1. BiGeTe3 (R-3): r2SCAN+rVV10 magnetic moment per atom 0.00 μ_B/atom
2. K2Cu3(SeO3)4 (P-1): r2SCAN+U density 3.74 g/cm³, ΔE vs. competing phases 21 meV per atom
3. AgZnIn4 (P4/nbm), (110) surface: DFT-r2SCAN vacuum work function 4.18 eV
4. half-Heusler LiAlSi: DFT-r2SCAN G 61 GPa, tensile modulus 141 GPa
5. half-Heusler yttrium platinum antimonide: DFT-HSE06 calculated direct gap E_g^dir 0.79 eV; vs observed: band gap 0.16 eV (high-temperature resistivity)
6. MgSnBi2 (I-42d): DFT-r2SCAN G 13.9 GPa, tensile modulus 36.8 GPa
7. Re2OsN (P-6m2): a learned potential, on a structure that the potential relaxed and DFT didn't MLIP-relaxed volume (no DFT relaxation) 12.00 Å^3/atom, MLIP formation energy (MLIP-relaxed structure, no DFT relaxation) 0.062 eV per atom, MLIP energy above competing phases (MLIP-relaxed structure, no DFT relaxation) 129 meV per atom
8. Er2PdH6 (I4/mmm): DFT-r2SCAN volume per atom 9.1 Å^3/atom
9. zinc blende lithium fluoride (F-43m), temperature: 300, grain: 20: r2SCAN+rVV10 κ_L along c at 300 K (r2SCAN-BTE) 36.45 W/m-K; vs observed: LiF (Fm-3m): thermal conductivity 14.09 W/(m K) (300 K)
10. Bi2O(SeO4)2 (C2/m), (10-1) surface: DFT-r2SCAN E_surf 0.31 J/m^2
11. Be6SiO8 (Pnma): DFT-r2SCAN calculated band gap E_g 7.52 eV
12. Mg2Ni3Cd3 (P4/mmm): DFT-PBEsol magnetic moment per atom 0.00 μ_B/atom
13. SrLa2B15H2 (I4/mmm): DFT-PBEsol bulk modulus B 128 GPa
14. Ru5Si3 (P4/mmm), (103) surface: DFT-r2SCAN E_surf 2.18 J/m^2
15. alpha-NiS (P63/mmc), temperature: 300: Boltzmann equation in the hybrid HSE06 mean ratio of phonon linewidth to phonon frequency at 300 K from the Boltzmann equation with HSE06 force constants 2.31 %, wave-like tunneling fraction of κ_L at 300 K from the Boltzmann transport equation with HSE06 1.91 %
16. Al2AsS4 (P4/nnc): DFT-r2SCAN heat of formation -0.88 eV per atom
17. TaRe3C2 (P-6m2): DFT-r2SCAN density 17.57 g/cm³, ΔE vs. competing phases 152 meV per atom, cohesive energy (E_coh) 7.78 eV per atom, DOS(E_F) 0.43 per eV per atom
18. LiSrAl2 (Cmcm): r2SCAN+rVV10 magnetic moment per atom 0.00 μ_B/atom
19. BaZn3O4 (Cmc21): DFT-r2SCAN optical permittivity ε_opt 4.19, minimum optical phonon frequency at q = 0 53 1/cm, max. Gamma-point phonon frequency (incl. LO/TO splitting) 649 1/cm, average frequency ω_avg of the polar lattice vibrations 199 1/cm
20. YSnSe3 (Imm2): DFT-r2SCAN density 5.11 g/cm³, ΔE vs. competing phases 126 meV per atom, cohesive energy (E_coh) 4.18 eV per atom, DOS(E_F) 0.58 per eV per atom
21. Ta2CSe2 (P-3m1), spin-orbit: if heavy: the Boltzmann equation for a metal (on r2SCAN's electron-phonon coupling, with PBEsol's spin-orbit correction) r2SCAN electron-phonon resistivity at 300 K, SOC-corrected where applicable 53.31 μΩ-cm, lowest principal value of ρ_e-ph at 300 K from r2SCAN with any correction for spin-orbit interaction 35.98 μΩ-cm, ρ_max/ρ_min over directions (r2SCAN, SOC-corrected where applicable) 40.85, 300 K mean free path of conduction electrons 6.7 nm, Drude relaxation time at 300 K (r2SCAN, with any spin-orbit correction) 9.7 fs, electrical resistivity of a square nanowire 8 nm wide at 300 K (r2SCAN, with any SOC correction) 52.0 μΩ-cm
22. KUS3 (Pnma): r2SCAN with independent particles and HSE06's gap, where absorption reaches 1 per μm optical absorption edge taken at α = 1 μm⁻¹ 1.77 eV
23. IrO2 (Pa-3): r2SCAN, at 300 K with vibrations r2SCAN volume at 300 K including vibrational effects 9.79 Å^3/atom; vs observed: IrO2 (P42/mnm): volume 10.68 Å³/atom (diffraction)
24. Ni2Cr2Ge2O9 (P-3c1), (01-12) surface: DFT-r2SCAN E_surf 1.47 J/m^2
25. IrPTe (Pbca): DFT-HSE06 calculated direct gap E_g^dir 1.68 eV, density 10.44 g/cm³, ΔE vs. competing phases 37 meV per atom
26. NiTe2O5 (Pnma): r2SCAN+U maximum magnetic moment on an individual atom 1.70 μB, saturation magnetization 0.00 T, energy gain of the FM state over the most stable alternative spin configuration -4 meV per magnetic atom
27. Sc3TaN4 (P3m1): DFT-r2SCAN calculated band gap E_g 0.00 eV
28. Ti3Rh3Si2P (P-6): r2SCAN+rVV10 (remark: the magnetic order is undecided) maximum magnetic moment on an individual atom 0.09 μB, saturation magnetization 0.05 T, magnitude of the spin polarization at the Fermi level 3 %, energy gain of the FM state over the most stable alternative spin configuration 0.6 meV per magnetic atom
29. LiBa3Nb2O5(BO3)2F (Amm2): DFT-r2SCAN clamped-ion permittivity ε_∞ computed with the r2SCAN functional 3.76
30. BaMgZn12 (Fm-3c), spin-orbit: if heavy: DFT-r2SCAN lowest principal value of ρ_e-ph at 300 K from r2SCAN with any correction for spin-orbit interaction 24.09 μΩ-cm, ρ_max/ρ_min over directions (r2SCAN, SOC-corrected where applicable) 1.00, phonon-limited electrical resistivity at 77 K from the Ziman formula 4.47 μΩ-cm, relative increase in electron-phonon resistivity with temperature at 300 K in r²SCAN (spin-orbit correction included, if any) 0.352 % per K, Drude relaxation time at 300 K (r2SCAN, with any spin-orbit correction) 15.8 fs, r²SCAN intraband plasma frequency with spin-orbit coupling correction, if any 3.59 eV
31. germanium(IV) sulfide (Ibam): HSE06+D3 magnetic moment per atom 0.00 μ_B/atom
32. SnSbSe3 (R3m): linear response in PBEsol λ 1.04